We ran hybrid DFT (HSE06) on Cd_Al in a sheet of AlS (1 in 18) and found that its calculated widest gap near the Fermi level is 1.517 eV, its calculated gap between filled and empty levels is 1.378 eV and its largest spin moment on one atom is 0.116 μB.

We ran WC on a trigonal TiAl(10-10) slab (P-3m1) (7.7 Å film) (remark: doubtful: it includes the strain energy of another functional's geometry) and found that its surface energy is 1.62 J/m2.

When ScInGa4Al2N8 (I-4m2) is calculated with DFT-PBE, the density is 5.094 g/cm³, the mean distance to the nearest neighbour is 1.961 Å, the lattice constant a is 6.548 Å, the lattice constant c is 9.195 Å, the mean distance from In to its 4 nearest neighbours is 2.130 Å and the mean distance from Sc to its 4 nearest neighbours is 2.079 Å.

When WS2 (P63/mmc) is measured, the optical gap is 2.01 eV (nanostructure, 1 layer, photoluminescence). When a 2D slab of 2H-WS2 (1 layer) is calculated with DFT (LDA), the calculated band gap is 1.87 eV.

When orthorhombic HfZrTi2Ge4Si4 (C222) is calculated with PET-OMAD-S (machine-learned potential), the bulk modulus is 123 GPa.

Measurements on In0.8Ga0.2As (alloy, zinc blende, F-43m) find a band gap of 0.55 eV (film, 77 K, photoluminescence). When an orthorhombic In4GaAs5(1 0 0) slab (Imm2) (8.6 Å film) is calculated with DFT (r2SCAN), the calculated smallest direct gap is 1.141 eV.

When GeSe (Pnma) is measured, the formation enthalpy is -50.3 kJ/mol (298.15 K). We ran DFT (r2SCAN) on rhombohedral GeSe (remark: doubtful: it includes the strain energy of another functional's geometry) and found that its energy of formation is -0.17 eV/atom.

Measurements on In2O3 (Ia-3) find an electron affinity of 4.5 eV. When a rh-In2O3(0001) slab (9.8 Å film) is calculated with HSE06@PBE, the electron affinity is 4.97 eV.

When Sb_Ge (4-fold site) in rhombohedral MgAu2TiGe2 (R3m) (25% Sb) is calculated with DFT-PBEsol, the calculated gap between filled and empty levels is 0.000 eV.

When trigonal Ga2NAs (P3m1) is calculated with PET-OMAD-S (machine-learned potential), the volume is 16.7 Å³/atom.

When a tetragonal CsMn2P2(1 0 1) slab (I4/mmm) (7.4 Å film) is calculated with DFT-PBE, the surface energy is 0.75 J/m2.

When neutral Va_Mg in tetragonal MgCr2O4 (I41/amd) (28-atom cell) is calculated with DFT (r2SCAN), the net spin moment of the cell is 0.001 μB and the largest spin moment on one atom is 2.782 μB.

When a tetragonal Sr2SeS(1 1 0) slab (P4/mmm) (9.3 Å film) is calculated with DFT-PBE, the electron affinity is 2.07 eV.

We ran DFT (r2SCAN) on an orthorhombic RuCuAl2(1 1 0) slab (Cmme) (4.3 Å film) (remark: doubtful: it includes the strain energy of another functional's geometry) and found that its surface energy is 1.76 J/m2.

We ran DFT-PBEsol on a tetragonal CoAl2(0 0 1) slab (I4/mmm) (16.6 Å film) and found that its work function is 3.05 eV.

Experimentally, bulk MgSe (zinc blende, F-43m) has a band gap of 4.05 eV (300 K). When a zincblende MgSe(1 1 0) slab (F-43m) (16.8 Å film) is calculated with HSE06@PBE, the calculated smallest direct gap is 3.659 eV.

When La3Pt3InGa2 (Amm2) is calculated with DFT-PBEsol, the calculated band gap is 0.00 eV.

We ran SevenNet-0 (machine-learned potential) on a tetragonal CoPtAl2(1 1 0) slab (P4/mmm) (4.2 Å film) and found that its surface energy is 1.65 J/m2.

When Hf_Ti in orthorhombic TiTaC2 (Pmmn) (1 in 8) is calculated with DFT-PBEsol, the density of states within about 0.4 eV of the Fermi level is 0.295 states/eV per atom.

We ran DFT (r2SCAN) on neutral Cu_W in trigonal TiWCu (P3m1) (27-atom cell, from the pure elements) and found that its defect formation energy is -0.46 eV.

When La2LuScO6 (Pm) is calculated with DFT-PBEsol (remark: doubtful), the hole mass (harmonic mean over directions) is 2.531 m_e.

When a hexagonal CdIn3(0001) slab (P63/mmc) (13.5 Å film) is calculated with DFT-PBE, the calculated band gap is 0.00 eV.

We ran DFT-PBEsol on neutral Va_Si in tetragonal SnSiO4 (P-421m) (24-atom cell, from the pure elements) and found that its defect formation energy is 13.90 eV.

When B2 PdAl (Pm-3m) is calculated with DFT-PBEsol, the volume is 14.1 Å³/atom.

When a tetragonal Mg4CdS5(1 0 0) slab (I-4m2) (8.1 Å film) is calculated with HSE03, the ionization energy is 6.68 eV.

We ran DFT (LDA) on Bi2InSbS2Te4 (Pm) and found that its bulk modulus is 37 GPa.

When Ge_Si (site 2 of 2) in alpha-Si3N4 (1 in 12) is calculated with r2SCAN+rVV10 (remark: doubtful: it includes the strain energy of another functional's geometry), the substitution energy is 2.74 eV.

In the lab, Tl (P63/mmc) shows a work function of 4.02 eV. We ran WC on an alpha-Tl(11-20) slab (5.2 Å film) and found that its work function is 3.75 eV.

When an orthorhombic TiNiGe(1 0 0) slab (Pnma) (6.2 Å film) is calculated with DFT-PBEsol, the mean distance to the nearest neighbour is 2.349 Å, the distance between the film's outermost nuclei is 5.314 Å and the shortest distance between two atoms is 2.260 Å.

When the (11-20) surface of Ga2PSb (P3m1) (6.1 Å film) is calculated with DFT-PBEsol, the electron affinity is 4.73 eV.

When C substituting for N (site 5 of 6) in InAlN2 (P3m1) (16.7% C) is calculated with DFT-PBEsol, the lattice constant a is 3.301 Å, the lattice constant c is 16.65 Å, the mean distance from the doped site to its 4 nearest neighbours is 2.125 Å and the change in volume per atom is 1.312 %.

When a monoclinic Cu3In2AlO6(1 0 0) slab (C2/m) (7.0 Å film) is calculated with PBE+U+D3(BJ), the surface energy is 2.06 J/m2.